Task: estimate the rigid-ion Morse (force field) result for trigonal Ba3CaSn2O8 [P-3m1, #164].
Answer: arithmetic mean of the Voigt and Reuss shear moduli 13.82 GPa, Young's modulus (Voigt–Reuss–Hill average) 38.58 GPa, single-crystal elastic constant C11 88.65 GPa, single-crystal elastic constant C12 45.63 GPa, single-crystal elastic constant C13 32.41 GPa and single-crystal elastic constant C33 168.5 GPa

Task: estimate the GGA-PBEsol result for monoclinic Cu2HgGeSeS2Te [Cm, #8] (in the Cu2HgSiSeS2Te lattice).
Answer: arithmetic mean of the Voigt and Reuss shear moduli 22.42 GPa, Young's modulus (Voigt–Reuss–Hill average) 61.29 GPa, Voigt-Reuss-Hill Poisson ratio ν_VRH 0.367, longitudinal acoustic velocity (polycrystalline average) 4.069 km/s, transverse acoustic velocity vT in polycrystalline form 1.864 km/s and Debye characteristic temperature from elastic data 224.6 K

Task: estimate the GFN1-xTB (tight binding) result for rhombohedral In2Ga3Al2P7 [R3m, #160].
Answer: average volume per atom 23.0 A^3/atom

Q: What does r²SCAN give for MnGeTe4 [C2/m]?
A: The net magnetic moment μ is 0.44 μB per atom.

Q: What does GGA-PBEsol give for D03 Fe3Ge (uniaxially strained by +1.5% along [111])?
A: The net magnetic moment μ is 1.29 μB per atom.
Experimentally, unstrained Fe3Ge (Fm-3m) has a saturation moment per atom of 1.323 μB (saturation magnetisation).

Q: What does r²SCAN give for Ti5CrMn6 [Immm] (-3% uniaxial strain along [010])?
A: The cell length a is 4.186 angstrom, the b-axis lattice constant is 5.693 angstrom, the unit-cell parameter c is 12.49 angstrom, the ρ is 6.926 g/cm³, the avg. NN distance rNN is 2.483 angstrom and the shortest Ti–neighbor distance in the first coordination shell is 2.488 angstrom.

Q: What does r²SCAN give for Pr2HfN2S2 [I4/mmm]?
A: The largest on-site spin moment is 1.862 μ_B.

Q: What does GGA-PBEsol give for orthorhombic CdMgSe2 [Cmc21, #36]?
A: The formation enthalpy is -0.81 eV per atom.

Task: estimate the r²SCAN result for orthorhombic Sn5Ge3Si2 [Imm2, #44].
Answer: formation enthalpy 0.11 eV per atom

Task: estimate the HSE result for tetragonal AgCuIn2S4 [I-42m, #121] ([001], [110] shear strain component = +1.12%).
Answer: avg. NN distance rNN 2.399 angstrom, shortest In–neighbor distance in the first coordination shell 2.483 angstrom and largest In–ligand distance in the first coordination shell 2.486 angstrom

Q: What does HSE give for trigonal Ba2ZnO3 [P-3m1, #164]?
A: The calculated VBM–CBM gap is 3.38 eV.

Q: What does r²SCAN give for tetragonal Y2CuZn4Ga3 [P-4m2, #115] (biaxially strained by -2% in the (100) plane)?
A: The total energy per atom referenced to zero strain is 8.695 meV atom⁻¹ and the direction-averaged in-plane stress σip (positive for tension) is -4.006 GPa.

Task: estimate the r²SCAN result for Ag4Mg5Tl [P4/mmm] (+1.5% biaxial strain in the (001) plane).
Answer: average volume per atom 19.5 A^3/atom

Task: estimate the MS-B86bl result for orthorhombic TiV3Mn4 [Fmmm, #69] (remark: doubtful: it includes the strain energy of another functional's geometry).
Answer: formation enthalpy -0.29 eV per atom

Q: What does HSE06+D3 give for tungstenite (WS2) [P63/mmc, #194]?
A: The cell length a is 3.143 angstrom, the unit-cell parameter c is 12.60 angstrom, the ρ is 7.639 g/cm³, the avg. NN distance rNN is 2.391 angstrom, the shortest W–neighbor distance in the first coordination shell is 2.391 angstrom and the largest W–ligand distance in the first coordination shell is 2.391 angstrom.
In the lab, WS2 (P63/mmc) shows a = 3.153, c = 12.343 Å (hexagonal 2H, powder, 300 K, X-ray PDF refinement) and a density of 7.5 g/cm³ (tungstenite, hexagonal, 283 K).

Q: What does GGA-PBEsol give for orthorhombic Li2HgSiS2Se2 [Fmm2, #42]?
A: The bulk modulus K is 40 GPa.

Task: estimate the r²SCAN result for rhombohedral In3VO7 [R3m, #160] (biaxially strained by -2% in the (0001) plane).
Answer: total energy per atom referenced to zero strain 3.034 meV atom⁻¹ and direction-averaged in-plane stress σip (positive for tension) -1.399 GPa

Q: What does WC give for Pt2In [Fm-3m] (at 15 GPa) (remark: doubtful: it includes the strain energy of another functional's geometry)?
A: The enthalpy relative to the P63/mmc phase is 461.9 meV atom⁻¹.

Q: What does SCAN give for tetragonal Zr4MoN4 [I4/m, #87]?
A: The average volume per atom is 12.7 A^3/atom.

Task: estimate the r²SCAN result for orthorhombic In2SnGeGa2Se6 [Amm2, #38].
Answer: ρ 5.999 g/cm³, avg. NN distance rNN 2.771 angstrom, cell length a 5.720 angstrom, b-axis lattice constant 5.710 angstrom, unit-cell parameter c 17.53 angstrom and mean Se-site bond distance (CN = 6) 2.882 angstrom

Task: estimate the GW (G0W0 from r2SCAN) result for monoclinic CdHg3Mg4S2Se6 [Cm, #8] (uniaxially strained by +2% along [010]).
Answer: calculated VBM–CBM gap 1.04 eV

Q: What does SevenNet-0 (machine-learned potential) give for Sn2Ta2O7 [C2/m]?
A: The formation enthalpy is -2.26 eV per atom.

Q: What does HSE give for YBiO2Se [Cmcm] (+1.2% biaxial strain in the (100) plane)?
A: The calculated VBM–CBM gap is 2.20 eV.

Task: estimate the TPSSh result for monoclinic Mg2PbZnTe4 [Pm, #6].
Answer: calculated VBM–CBM gap 1.24 eV